EAM (force field) gives A15 Mo3Pt (Pm-3n) (+1% biaxial strain parallel to (111)) an atomic volume of 16 Å³ per atom. Experimentally, unstrained Mo3Pt (Pm-3n) has a volume of 15.50 Å³/atom (diffraction).
rSCAN gives MnFe3 (P4/mmm) a magnetic moment of 2.2 μB per atom.
SevenNet-l3i5 (machine-learned potential) gives ErNbO4 (I-4m2) (remark: without LO-TO splitting) a highest-frequency Γ mode without LO–TO splitting of 661 cm-1.
DFT (r2SCAN) predicts that Li2PdH4 (I4/mmm) has an atomic volume of 10 Å³ per atom.